trigonal W₂Mo₂S₃Se₅ (P3m1, No. 156), vanadium substitutional on Mo (site 1 of 2), 1 of 6 replaced | LDA (remark: doubtful: it includes the strain energy of another functional's geometry) | substitution energy -0.09 eV
NbCo2Al (P4/mmm), (110) surface, 5.9 Å film | LDA (remark: doubtful: it includes the strain energy of another functional's geometry) | E_surf 2.82 J m⁻²
monoclinic GaAl₃As₂P₂ (Pm, No. 6) | SevenNet-0 (machine-learned potential) | bulk modulus B0 78 GPa
orthorhombic TaWMo (Fmm2, No. 42), (1 0 0) face, thickness t = 6.4 Å | PBE (remark: doubtful: it includes the strain energy of another functional's geometry) | E_surf 3.60 J m⁻²
trigonal Ga₂TeSe (P3̄m1, No. 164) | HSE06@PBE | theoretical energy band gap 1.00 eV; vs expt.: GaTe0.5Se0.5 (alloy, monoclinic, C2/m): band gap = 1.8 eV (nanostructure, photoluminescence)
rhombohedral InGaO₃ (R3̄, No. 148), (0001) face, thickness t = 19.1 Å | PBE0@PBE | valence band maximum below the vacuum level 7.84 eV
rhombohedral MgCdAlGa₃O₈ (R3m, No. 160) | PBEsol (remark: doubtful) | direction-averaged hole mass mh (harmonic mean) 1.116 mₑ
orthorhombic CdZn₃Se₃Te (Pmm2, No. 25) | PET-OMat-S (machine-learned potential) | atomic volume 26.6 Å3/atom
rock-salt InN (Fm-3m), C substituting for N, 1 in 16 | PBEsol | density of states within about 0.4 eV of the Fermi energy 0.163 states/eV per atom
beta-silver selenide | PET-MAD-S 1.6 (machine-learned potential) | ΔHf -0.13 eV per atom; vs expt.: formation enthalpy = -38 kJ/mol, or -0.131 eV/atom (298 K)
WZ aluminum arsenide | LDA | atomic volume 22.3 Å3/atom; vs expt.: AlAs (F-43m): volume = 22.67 Å³/atom (diffraction)
monoclinic Ni₅Pt₃GeSi₇ (Pm, No. 6) | PBE | atomic volume 13.7 Å3/atom
cubic TiFe (Pm3̄m, No. 221), Co substitutional on Fe (Co_Fe), with 6.25% cobalt | PBEsol | unit-cell parameter a 2.921 Å | mean dopant–neighbour distance over the 8 closest atoms 2.541 Å | volume change per atom 0.091 %
rhombohedral PbHgTe₂ (R3m, No. 160), isolated sheet, layer number N = 1 | PBE+D3(BJ) | direction-averaged hole mass mh (harmonic mean) 0.103 mₑ
hexagonal Ti₂Sn (P6₃/mmc, No. 194), (112̄0) face, thickness t = 9.4 Å | PBEsol | E_surf 1.53 J m⁻²
2H-tungsten disulfide, Cl substitutional on S (Cl_S), 1-in-16 doping, with +2.4% equibiaxial strain parallel to (0001) | LDA (remark: doubtful: it includes the strain energy of another functional's geometry) | substitution energy 1.43 eV
rhombohedral Li₂TaNbO₆ (R3, No. 146) | r2SCAN (remark: doubtful: the result may have an error that comes from the set-up or the analysis) | electron effective mass m* 1.46 mₑ
Ruddlesden–Popper Sr₃Ir₂O₇ (Ccce, No. 68), neutral missing Ir atom (V_Ir), 48-atom cell, chemical potentials of the pure elements | PBE (remark: doubtful: it includes the strain energy of another functional's geometry) | ΔEf 0.93 eV
orthorhombic Sc₂InY₂N₅ (Immm, No. 71), (0 1 0) face, thickness t = 7.0 Å | revTPSS | valence band maximum below the vacuum level 3.58 eV
cubic CoCuAl (F4̄3m, No. 216), (1 1 0) face, thickness t = 5.9 Å | r2SCAN | magnetic moment 0.52 μB per atom
rhombohedral perovskite cesium germanium chloride | PET-OMat-S (machine-learned potential) | ΔHf -1.53 eV per atom
tetragonal RuRhAl₂ (P4/mmm, No. 123) | LDA | theoretical energy band gap 0.00 eV
tetragonal MoAs (molybdenum monoarsenide) (I4₁md, No. 109), P substitutional on As (P_As), doped with 5.56% phosphorus and biaxially strained by +0.5% in the (001) plane | PBEsol | unit-cell parameter a 3.343 Å | unit-cell edge length c 11.38 Å | mean dopant–neighbour distance over the 6 closest atoms 2.473 Å | volume change per atom -0.463 %
tetragonal Nb₂TaCN₂ (I4mm, No. 107), S substitutional on N (S_N) (next to 2 Nb and 4 Ta), 1 of 10 replaced | r2SCAN | unit-cell parameter a 3.181 Å | unit-cell edge length c 13.43 Å | mean dopant–neighbour distance over the 6 closest atoms 2.502 Å | volume change per atom 3.215 %